Calculated properties

crystal, space group, case, theory, remark, volume [Å³/atom], measured
B4NAsSb2, P3m1, -, GGA-PBEsol, -, 14.0, -
Ga3Al4P6Sb, "R3m, #160", -, GGA-PBEsol, -, 21.3, -
D019 Ti3In, "P6_3/mmc, #194", -, MS1, -, 18.0, -
PNO2F6, "C2/m, #12", -2% biaxial strain in the (001) plane, MACE-MPA-0+D3(BJ) (machine-learned potential), -, 12.6, -
Ca2MgAg4In3, "P-4m2, #115", -, HSE06 hybrid DFT, -, 24.2, -
C4N5S3, P-1, -, optPBE-vdW, -, 14.2, "volume 13.91 Å³/atom (293 K, diffraction)"
MnFeSn2, "P4/mmm, #123", -, PET-OMat-S (machine-learned potential), not the ground state, 15.5, -
InAlO3, "R3c, #161", -1% biaxial strain in the (0001) plane, PET-MAD-S 1.6 (machine-learned potential), -, 10.1, -
CsAuC2, "P4_2/mmc, #131", -, r2SCAN+D3(BJ), -, 29.1, -
δ-AuSn, P63/mmc, -, WC, -, 22.7, volume 22.35 Å³/atom (diffraction)
Rb4HClBr2, "P2/m, #10", -, GGA-PBEsol, -, 35.8, -
Cd2OSe, "I-42d, #122", at 2 GPa, r2SCAN meta-GGA, -, 21.2, -
Ga3In4As4Sb3, R3m, -2% biaxial strain in the (0001) plane, GGA-PBEsol, -, 27.6, -
TaNi2, "Fd-3m, #227", -, r2SCAN meta-GGA, -, 12.6, TaNi2 (I4/mmm): volume 13.11 Å³/atom (diffraction)
Co3RuAg6Cu6, "Pm, #6", +0.5% uniaxial strain along [100], GGA-PBEsol, -, 13.4, -
C7H8Cl2O4, "C2, #5", at 8 GPa, r2SCAN+D3(BJ), -, 8.5, "C7H8Cl2O4 (C2) at ambient pressure: volume 11.42 Å³/atom (100 K, diffraction)"
Hf3FeIr2, "P4/mmm, #123", +1.2% biaxial strain in the (001) plane, GGA-PBEsol, -, 16.5, -
Sb, "Fm-3m, #225", -, GGA-PBEsol, -, 26.0, volume 24.49 Å³/atom (diffraction)
In4N3P, "R3m, #160", -, r2SCAN meta-GGA, -, 17.8, -
SnSb2O6, "C2/c, #15", -, mBEEF, -, 12.9, -
HfTi3Ge4, "Pmmm, #47", -, r2SCAN meta-GGA, -, 16.7, -
Sn2Ge2SeTe3, Pm, -0.8% uniaxial strain along [010], rev-vdW-DF2, -, 28.9, -
C20H14S2, "P2_1/c, #14", at 3 GPa, PET-OMat-S+D3(BJ) (machine-learned potential), doubtful: it relaxed to a cell whose proportions differ from the given one's by over 8%, 8.5, "C20H14S2 (P21/c) at ambient pressure: volume 10.11 Å³/atom (93 K, diffraction)"
U4Te3O4, I4/mmm, +1.5% uniaxial strain along [001], MACE-MPA-0 (machine-learned potential), -, 20.3, -